crystal  space group  system  experimental value  theory  remark  result
monoclinic Rb₂CO₃  C2/c  -  -  DFT-PBE  -  calculated E_g^dir 3.40 eV
monoclinic CoFeVO₅  C2/m  -  -  r2SCAN+U  -  average volume per atom 13 Å³ per atom
BaMoO3  P4/mbm  -  -  a test of r2SCAN+U's magnetic order (no splitting calculated)  -  average altermagnetic spin splitting (HSE06) 0.000 eV
Rb4Cu4Br8Cl3  P4/mmm  no spin  -  r2SCAN+rVV10  -  enthalpy of formation -1.2 eV/atom
tetragonal RbNbBr₈  I4̄m2  -  -  HSEsol  -  total magnetic moment per atom 0.0 Bohr magnetons per atom
orthorhombic SiP₂  Pnnm  -  -  r2SCAN+rVV10  -  total magnetic moment per atom 0.0 Bohr magnetons per atom
orthorhombic BaRhO₃  Pnma  -  BaRhO3 (P63/mmc): volume 13.78 Å³/atom (diffraction)  DFT-PBE  -  average volume per atom 15 Å³ per atom
monoclinic LiBeH₃  C2/c  -  -  DFT-r2SCAN  -  mass per unit volume 0.81 g/cc; energy above the convex hull of competing phases 13 meV per atom; crystal binding energy relative to isolated atoms 2.74 eV/atom
Lu2BiS3Cl3  Pmmn  -  -  DFT-HSE06  -  calculated VBM–CBM gap 2.6 eV
Ni2ScRuO6  R3  transition: Curie  -  r2SCAN linear response  -  paramagnetic Curie temperature θ_p from linear-response theory -565 K; magnon bandwidth from linear-response theory 182 meV; linear-response spin-wave stiffness constant 1881 meV Å²
tetragonal Ca₃Ru₆Al₂Ge₄  I4/mmm  -  -  DFT-r2SCAN  -  calculated VBM–CBM gap 0.0 eV
trigonal Ca₃U₂Cl₁₂  P3̄  -  -  r2SCAN+rVV10  -  calculated E_g^dir 1.42 eV
cubic PrH₂  -  -  density 5.65 g/cm³  DFT-PBE  -  mass per unit volume 5.52 g/cc; energy above the convex hull of competing phases -20 meV per atom; electronic DOS g(E_F) 0.28 per eV per atom
tetragonal ErTiGe  P4/nmm  -  ordered moment 8.6 μB (for Er, give or take 0.2, at 2 K, by neutron diffraction, on a powder), saturation moment per atom 2.767 μB (polycrystal, in a saturating field, 2 K, magnetisation isotherm up to 7 T)  DFT-PBE  4f moments left out  maximum local moment m_max 0.22 Bohr magnetons; volume magnetization μ_0M 0.03 T; absolute value of the spin polarization at E_F 25 %; energy of the lowest non-ferromagnetic order relative to the ferromagnetic state 1 meV per magnetic atom
tetragonal HoCuSb₂  P4/nmm  -  -  DFT-r2SCAN  -  ε_d of occupied Cu states -3.30 eV
monoclinic Y₃SbSe₆  Pm  -  -  DFT-HSE06  -  calculated E_g^dir 1.63 eV